Task: estimate the r2SCAN meta-GGA result for Y₂Ir₂In (space group Immm, #71) ((100) biaxial strain, ε = -3%).
Answer: volume per atom 20.8 Å3/atom

Task: estimate the r2SCAN meta-GGA result for InGaAl3As5 (space group Imm2).
Answer: volume per atom 23.9 Å3/atom

Q: What does rVV10 give for TiHfPtSe6 (space group P312)?
A: The volume per atom is 24.0 Å3/atom.

Q: What does DFT-LDA give for CsKTl₂Pb₂ (space group P4mm, #99)?
A: The volume per atom is 36.3 Å3/atom.

Task: estimate the GGA-PBEsol result for Hg₃ZnS₂Te₂ (space group Pmm2, #25) ((001) biaxial strain, ε = -1.2%).
Answer: volume per atom 27.8 Å3/atom

Q: What does r2SCAN+rVV10 give for Cu7Si (space group Fm-3m) (+0.5% uniaxial strain along [110])?
A: The volume per atom is 11.4 Å3/atom.

Task: estimate the SevenNet-l3i5 (machine-learned potential) result for RbAlTe2 (space group C2/c).
Answer: volume per atom 41.0 Å3/atom

Task: estimate the r2SCAN meta-GGA result for Hg₈S₅Te₃ (space group P3m1, #156).
Answer: volume per atom 29.4 Å3/atom

Task: estimate the GGA-PBEsol result for InAl₅AsSb₅ (space group P3m1, #156) (P = 6 GPa).
Answer: volume per atom 26.5 Å3/atom

Q: What does GGA-PBEsol give for CaScZn₄ (space group F4̄3m, #216)?
A: The volume per atom is 17.5 Å3/atom.

Q: What does PET-MAD-S 1.6+D3(BJ) (machine-learned potential) give for Mg2Cd2SSe3 (space group P3m1) (+2% biaxial strain in the (11-20) plane)?
A: The volume per atom is 26.7 Å3/atom.

Task: estimate the r2SCAN-L result for CsCl-type RuAl (uniaxially strained by -4.5% along [111]).
Answer: volume per atom 13.1 Å3/atom
Measurements on unstrained RuAl (Pm-3m) find a volume of 13.39 Å³/atom (diffraction).

Task: estimate the GGA-PBEsol result for chalcopyrite AgInTe₂.
Answer: volume per atom 33.0 Å3/atom
In the lab, it shows a volume of 33.02 Å³/atom (diffraction).

Task: estimate the MACE-MPA-0 (machine-learned potential) result for Pt₃Mg₂Cu (space group P3̄m1, #164).
Answer: volume per atom 15.5 Å3/atom

Q: What does r2SCAN meta-GGA give for NaO₂Cl (space group C2/c, #15) (uniaxially strained by +0.5% along [001])?
A: The volume per atom is 14.8 Å3/atom.

Task: estimate the r2SCAN+D3(BJ) result for Cs₂RbWF₆ (space group Fm3̄m, #225).
Answer: volume per atom 20.4 Å3/atom

Q: What does PET-OMAD-S (machine-learned potential) give for VWCr₂ (space group Fm3̄m, #225)?
A: The volume per atom is 12.7 Å3/atom.

Q: What does TPSS give for MgAgAs-type TiPtGe ((110) biaxial strain, ε = -3%)?
A: The volume per atom is 17.1 Å3/atom.

Q: What does r2SCAN meta-GGA give for SrCaSn2O6 (space group Amm2)?
A: The volume per atom is 12.7 Å3/atom.

Q: What does r2SCAN meta-GGA give for BaLa2Se3 (space group P-3m1)?
A: The volume per atom is 30.7 Å3/atom.

Task: estimate the PET-OMat-S (machine-learned potential) result for CuNbAl₂ (space group P4/mmm, #123).
Answer: volume per atom 15.1 Å3/atom

Q: What does r2SCAN meta-GGA give for Ge₃HfO₈ (space group P2/m, #10)?
A: The volume per atom is 10.1 Å3/atom.

Task: estimate the MACE-MPA-0 (machine-learned potential) result for TaRu₃Zn₂ (space group P4/mmm, #123).
Answer: volume per atom 14.7 Å3/atom

Q: What does SOGGA11 give for W₂IrNi (space group Pmm2, #25)?
A: The volume per atom is 14.5 Å3/atom.